Si3Sn [Cm, #8] by PBEsol -> volume 19.5 Å³ per atom
Ag2PdBr4 [P4/mmm] by PET-OMAD-S (machine-learned potential) -> volume 24.7 Å³ per atom
zinc germanium dinitride [R3m, #160] by PBE+D3 -> volume 11.8 Å³ per atom [measured: ZnGeN2 (Pna21): volume 11.40 Å³/atom (diffraction)]
MoTiCN [P3m1, #156], uniaxially strained by -0.5% along [0001] by PBEsol -> volume 10.1 Å³ per atom
Nb2CN [R-3m, #166] by PBEsol -> volume 10.8 Å³ per atom
CdGeNBi [P3m1] by PBE -> volume 24.3 Å³ per atom
Sn3CuAu2 [Cm, #8], -1% biaxial strain parallel to (010) by PET-OMat-S (machine-learned potential) -> volume 22.2 Å³ per atom
AgCuCo2Nb2 [Pmma, #51] by PET-OMat-S (machine-learned potential) -> volume 14.4 Å³ per atom
Cu3Ni3Co2 [P4mm, #99] by EAM (force field) -> volume 11.3 Å³ per atom
zirconium monosilicide [Cmmm, #65] by r2SCAN -> volume 18.3 Å³ per atom [measured: ZrSi (Cmcm): volume 17.49 Å³/atom (diffraction)]
Cu2PbO2 [C2/c] by PBE -> volume 15.8 Å³ per atom [measured: volume 15.08 Å³/atom (diffraction)]
In [I4/mmm] by SevenNet-0 (machine-learned potential) (remark: doubtful) -> volume 27.7 Å³ per atom [measured: volume 26.14 Å³/atom (diffraction)]
Ga2InScO6 [Cm, #8] by PBE -> volume 12.5 Å³ per atom
Pb2SnSr [P4/mmm, #123], at 0.5 GPa by r2SCAN -> volume 30.1 Å³ per atom
BiRh2Zr2Sb [R3m, #160], uniaxially strained by +1% along [0001] by PBE -> volume 21.8 Å³ per atom
19H-carborundum by PBEsol -> volume 10.3 Å³ per atom [measured: volume 10.34 Å³/atom (diffraction)]
BaSrZr2O6 [Fm-3m] by PBEsol -> volume 14.4 Å³ per atom
CuIn2P [Cmcm, #63] by PET-OMat-S (machine-learned potential) -> volume 21.9 Å³ per atom
SiPd [P6_3/mmc, #194] by SevenNet-l3i5 (machine-learned potential) -> volume 16.0 Å³ per atom [measured: SiPd (Pnma): volume 14.51 Å³/atom (diffraction)]
AlCu2Co [R-3m, #166] by PBEsol -> volume 12.0 Å³ per atom
NaCl-type gadolinium monobismuthide, -0.8% biaxial strain parallel to (111) by PET-OMat-S (machine-learned potential) -> volume 32.8 Å³ per atom
Al2YLaO6 [I-42m, #121], -3% biaxial strain parallel to (001) by PET-OMat-S (machine-learned potential) -> volume 10.4 Å³ per atom
GeSi2C2 [R3m, #160], at 0.5 GPa by LDA -> volume 12.0 Å³ per atom
Hg2SeTe [R3m], at 6 GPa by PBE+D3 -> volume 29.3 Å³ per atom
L12 AlFe3 [Pm-3m] by EAM (force field) -> volume 13.4 Å³ per atom
cubic Laves phase Pd2Ca, at 1.5 GPa by r2SCAN -> volume 18.6 Å³ per atom
AlBN2 [R3m, #160] by r2SCAN -> volume 8.2 Å³ per atom
InAg2Ni [P3m1, #156], at 2 GPa by PBEsol -> volume 16.1 Å³ per atom
WSiC2 [P3m1], -2.4% biaxial strain in the (0001) plane by SevenNet-l3i5 (machine-learned potential) -> volume 11.2 Å³ per atom
magnesia [P4_2/mnm, #136], uniaxially strained by +2% along [001] by rigid-ion Morse (force field) -> volume 12.6 Å³ per atom [measured: unstrained MgO (Fm-3m): volume 9.28 Å³/atom (77 K, diffraction)]
InC [Fm-3m, #225] by r2SCAN -> volume 13.8 Å³ per atom
Cu4PdLa [R3m, #160] by PET-OMat-S (machine-learned potential) -> volume 16.3 Å³ per atom